DFT results

- akimotoite (MgSiO₃): DFT (PBE) calculated electronic band gap 5.81 eV; vs experiment: MgSiO3 (enstatite, Pbca): band gap = 8.8 eV (300 K, normal-incidence specular reflectance)
- fcc Ni, (111) face, slab thickness = 6.0 Å: DFT (r2SCAN) calculated electronic band gap 0.00 eV; vs experiment: bulk Ni (Fm-3m): band gap = 0 eV (a metal, no gap)
- orthorhombic PdS₂, atomically thin sheet, layer count 2: rev-vdW-DF2 calculated electronic band gap 0.68 eV; vs experiment: bulk PdS2 (Pbca): band gap = 0.8 eV (powder, upper end of quoted experimental range 0.7-0.8 eV)
- δ-AuSn [P63/mmc], (11-20) surface, 4.3 Å film: DFT (PBEsol) calculated electronic band gap 0.00 eV; vs experiment: bulk AuSn (B8_1, P63/mmc): band gap = 0 eV (a metal, no gap)
- Hf3CN2 [C2/m], (100) surface, 9.7 Å film: DFT (r2SCAN) calculated electronic band gap 0.00 eV
- Ge₂N₂O [Cmc2₁]: HSE06@PBE calculated electronic band gap 4.00 eV
- LuCuNI [P3m1], (11-20) surface, 7.4 Å film: HSEsol calculated electronic band gap 2.38 eV
- Ga₂O₃, film with its surfaces parallel to the (100) planes, approximately 12 Å thick, with In on the outermost Ga sites: HSE06@PBE calculated electronic band gap 3.69 eV